At the r2SCAN+U level, NbTi8AlCa10Si10O50 (space group P-1, no. 2) shows a magnetic moment of 0.00 μB per atom.
According to r2SCAN meta-GGA, CoSi15N32 (space group R-3) (remark: the magnetic order is undecided) has a magnetic moment of 0.02 μB per atom.
According to r2SCAN meta-GGA, Co2NbSn (space group Fm-3m) has a magnetic moment of 0.75 μB per atom. As measured, it has a saturation moment per atom of 0.172 μB.
At the r2SCAN meta-GGA level, InNi2Y2 (space group P4/mbm, no. 127) shows a magnetic moment of 0.00 μB per atom.
According to optB86b-vdW, 3R-tantalum carbosulfide has a magnetic moment of 0.00 μB per atom.
At the r2SCAN+rVV10 level, ordered InSe0.5S0.5 (space group P3m1, no. 156) shows a magnetic moment of 0.00 μB per atom.
According to optB86b-vdW, Al2Te2S (space group Pmmn, no. 59) has a magnetic moment of 0.00 μB per atom.
According to r2SCANh, HgZn7Ge8Te8O48 (space group P312) has a magnetic moment of 0.00 μB per atom.
At the r2SCAN meta-GGA level, AlMg7Pr24 (space group P4/mmm, no. 123) (remark: 4f moments left out) shows a magnetic moment of 0.00 μB per atom.
According to r2SCAN meta-GGA, Ti2SrAs2O (space group P4/mmm, no. 123) has a magnetic moment of 0.00 μB per atom.
At the r2SCAN meta-GGA level, Ti5O8 (space group P1, no. 1) (remark: the magnetic order is undecided) shows a magnetic moment of 0.01 μB per atom.
At the r2SCAN meta-GGA level, SnZrCo2 (space group P4/mmm, no. 123) shows a magnetic moment of 0.00 μB per atom. Experiment gives SnZrCo2 (Fm-3m) a saturation moment per atom of 0.4525 μB.
At the r2SCAN meta-GGA level, Hg2Na5 (space group C2/c, no. 15) shows a magnetic moment of 0.00 μB per atom.
At the r2SCAN meta-GGA level, Ti3Mn2Au (space group P4/mmm) shows a magnetic moment of 0.00 μB per atom.
At the HSE06+D3 level, ordered MoSe0.5S1.5 (space group P3m1, no. 156) shows a magnetic moment of 0.00 μB per atom.
At the HSE06+D3 level, kesterite ZnAg2SiS4 shows a magnetic moment of 0.00 μB per atom.